DFT results

According to PBE, ordered Cd$_{0.5}$Zn$_{0.5}$Te(11$\bar{2}$0) surface (P3m1) (t$_{film}$ = 4.5 Å) has a VBM depth below vacuum of 5.6 eV.
According to r²SCAN, AlAs(110) surface (t$_{film}$ = 4.0 Å) has a VBM depth below vacuum of 6.0 eV. In experiments on AlAs (F-43m), the ionisation energy is 6 eV.
At the BLYP level, a nanosheet of ordered Hf$_{0.5}$Zr$_{0.5}$SnN$_{2}$Cl$_{2}$ shows a VBM depth below vacuum of 7.0 eV.
At the HSE06 level, Cd2AsBr(11-20) surface (P3m1) (t_film = 8.9 Å) shows a VBM depth below vacuum of 5.5 eV.
At the HSE06@PBE level, ordered Ga$_{0.5}$Al$_{0.5}$N(11$\bar{2}$0) surface (P3m1) (t$_{film}$ = 6.2 Å) shows a VBM depth below vacuum of 6.7 eV.
According to LDA, the (110) surface of zinc-blende GaP (F-43m) (11.7 Å film) has a VBM depth below vacuum of 5.4 eV. In experiments on it, the ionisation energy is 6.01 eV ((110) face).
According to PBE+D3(BJ), a sheet of BiSbSTe2 (R3m) (3 layers) (remark: doubtful) has a VBM depth below vacuum of 4.1 eV.
At the r²SCAN level, CuPt-ordered InP$_{0.5}$As$_{0.5}$(11$\bar{2}$0) surface (t$_{film}$ = 6.3 Å) shows a VBM depth below vacuum of 5.3 eV.
According to r²SCAN, a film with its surfaces parallel to the (110) planes of GaSb (thickness ≈ 9 Å) has a VBM depth below vacuum of 4.8 eV.
At the HSE06 level, a film with its surfaces parallel to the (11$\bar{2}$0) planes of ordered Sc$_{0.5}$Al$_{0.5}$N (roughly 8 Å in thickness, corresponding to a {110} face of the cubic parent) shows a VBM depth below vacuum of 4.2 eV.
According to LDA, the (11-20) surface of YAgSe2 (P3m1) (6.2 Å film) has a VBM depth below vacuum of 5.2 eV.
According to rev-vdW-DF2, a sheet of Hf2TiS6 (C2/m) (1 layer) has a VBM depth below vacuum of 6.3 eV.
At the r²SCAN level, beta-Sn$_{3}$N$_{4}$(0001) surface (t$_{film}$ = 5.2 Å) shows a VBM depth below vacuum of 5.8 eV. When Sn3N4 (Fd-3m) is measured, the ionisation energy is 5.9 eV (film).
According to PBE+D3(BJ), a nanosheet of BiLiCl$_{4}$ (C2/m) (1L) has a VBM depth below vacuum of 7.4 eV.
According to RPBE, ordered In$_{0.5}$Ga$_{0.5}$N(010) surface (Cm) (t$_{film}$ = 6.7 Å) has a VBM depth below vacuum of 5.4 eV.
According to HSE06@PBE, a (110) film of MgTe (about 12 Å thick, with Se for the outermost Te) has a VBM depth below vacuum of 5.0 eV.
At the HSE06 level, a sheet of SnPb3S2Se2 (remark: doubtful) shows a VBM depth below vacuum of 4.6 eV.
At the r2SCAN+D3(BJ) level, ordered In$_{0.5}$Ga$_{0.25}$Al$_{0.25}$N(11$\bar{2}$0) surface (P3m1) (t$_{film}$ = 8.4 Å) shows a VBM depth below vacuum of 5.5 eV.
At the LDA level, the (010) surface of Cd2ZnSTe2 (Cm) (8.8 Å film) shows a VBM depth below vacuum of 5.7 eV.
At the PBEsol level, InTe(110) surface (C2/m) (t$_{film}$ = 16.6 Å) shows a VBM depth below vacuum of 5.1 eV.
According to LDA, the (110) surface of rock-salt SrO (Fm-3m) (9.1 Å film) has a VBM depth below vacuum of 3.4 eV.
At the WC level, cubic BN(110) surface (t$_{film}$ = 7.6 Å) shows a VBM depth below vacuum of 6.5 eV.
According to AM05, a nanosheet of Sb$_{2}$Te$_{3}$ has a VBM depth below vacuum of 4.9 eV.
According to RPBE, PbTe(110) surface (Fm$\bar{3}$m) (t$_{film}$ = 13.5 Å) has a VBM depth below vacuum of 4.4 eV. When PbTe (Fm-3m) is measured, the ionisation energy is 5 eV (photoemission threshold).